Computed values

crystal  space group  case  functional  remark  result  measured
TiSeTe  -  2D slab, uniaxially strained by -1% along a shortest lattice vector  LDA  doubtful  work function 5.19 eV  -
C  -  sheet, +1.6% biaxial strain in its plane  GFN1-xTB (tight binding)  -  energy relative to the unstrained cell 19.22 meV/atom; mean in-plane stress, positive in tension 7.082 N/m  -
Al₄AsSb₃  R3m  (0001) plane strained biaxially by +2%  PBEsol  -  volume 28.3 Å³ per atom  -
AlScYN₃  P3m1  -  SevenNet-0+D3(BJ) (machine-learned potential)  -  shear modulus (Hill average) 95.63 GPa; Young's modulus (Hill average) 250.5 GPa; elastic constant C11 320.5 GPa; elastic constant C12 162.9 GPa; elastic constant C13 155.4 GPa; elastic constant C33 391.8 GPa  -
WSnO₅  Amm2  -  PBEsol  -  lattice constant a 3.808 Å; lattice constant b 3.793 Å; lattice constant c 13.55 Å; density 6.490 g/cm³; mean distance to the nearest neighbour 1.897 Å; shortest distance from O to its first shell of neighbours 1.773 Å  -
PtZrSiP  P4/nmm  -  MACE-MPA-0 (machine-learned potential)  without LO-TO splitting  top optical phonon 266 cm⁻¹  -
PbSb2O6-type SrSb2O6  P-31m  -  MS2  -  hole mass (harmonic mean over directions) 3.925 m_e  -
Sn₃Au  Pm3̄m  -  PBEsol  -  energy of formation 0.03 eV per atom  -
SnGe  P6₃/mmc  -  SCAN  -  mean Fermi velocity 10.08 10⁵ m/s  -
cristobalite-type boron orthophosphate  -  -  PBEsol  -  bulk modulus 65 GPa  bulk modulus 56 GPa (powder, high-pressure X-ray diffraction)
SbTaF₈  C2/m  -  PBE+D3(BJ)  -  volume 15.0 Å³ per atom  -
cubic spinel Rh₂CuO₄  -  (001)-plane biaxial strain: +1%, cell clamped out of plane  PBEsol  -  largest spin moment on one atom 0.213 μB; mean in-plane stress, positive in tension 3.580 GPa  unstrained Rh2CuO4 (tetragonally distorted spinel, I41/amd): ordered moment 0.56 μB (powder, for Cu, 4 K, neutron scattering)
AuCu3Ge4  P2/m  -3% uniaxial strain along [100]  PBEsol  -  longest distance from Ge to its first shell of neighbours 2.652 Å; mean transverse strain 0.860 %  -
SnSi₇C₈  Pm  -  PET-OMAD-S (machine-learned potential)  -  energy of formation -0.08 eV per atom  -
CdPbSe₂  R3̄m  (0001) plane strained biaxially by +1.5%  LDA  -  theoretical band gap 0.15 eV  -
Al₂NiCo  P2₁  external pressure of 6 GPa  r2SCAN+rVV10  -  theoretical band gap 0.00 eV  -
zinc-blende cadmium(II) selenide  -  -  revPBE+D3(BJ)  -  bulk modulus 52 GPa  CdSe (P63mc): bulk modulus 53 GPa
In₄B₄As₃Bi₅  Pmm2  with the lattice vectors of In₄B₄As₃Sb₅  r2SCAN  -  density of states within about 0.4 eV of the Fermi level 0.207 states/eV per atom  -
W₂NbTaS₈  Pmm2  (010) plane strained biaxially by +1.5%  PBE+D3(BJ)  -  lattice constant a 3.280 Å; lattice constant b 11.93 Å; lattice constant c 5.692 Å; density 6.698 g/cm³; mean distance to the nearest neighbour 2.429 Å; shortest distance from Nb to its first shell of neighbours 2.454 Å  -
Al₃AsSb₂  P3m1  [0001], [11̄00] shear strain component = +4.5%  PBEsol+D3  -  theoretical band gap 0.40 eV  -
trimagnesium diphosphide  P3̄m1  -  PET-OMat-S (machine-learned potential)  -  elastic constant C44 28.82 GPa; Poisson's ratio (Hill average) 0.312; longitudinal speed of sound in a polycrystal 6.521 km/s; transverse speed of sound in a polycrystal 3.405 km/s; elastic Debye temperature 420.4 K  -
HfZrTi2Si8  Amm2  -1% biaxial strain in the (001) plane  r2SCAN  -  lattice constant a 7.145 Å; lattice constant b 3.562 Å; lattice constant c 14.28 Å; density 5.391 g/cm³; mean distance to the nearest neighbour 2.506 Å; shortest distance from Ti to its first shell of neighbours 2.585 Å  -
FeI3O9  P63  +1.6% uniaxial strain along [0001]  optB88-vdW  not the ground state; doubtful  largest spin moment on one atom 3.921 μB  unstrained FeI3O9 (P63): ordered moment 4.08 μB (for Fe, 1.6 K, neutron powder diffraction)
Hf₂ZnMgO₆  R3  -  SevenNet-0+D3(BJ) (machine-learned potential)  -  shear modulus (Hill average) 59.57 GPa; Young's modulus (Hill average) 158.8 GPa; elastic constant C11 273.6 GPa; elastic constant C12 142.1 GPa; elastic constant C13 101.1 GPa; elastic constant C33 212.1 GPa  -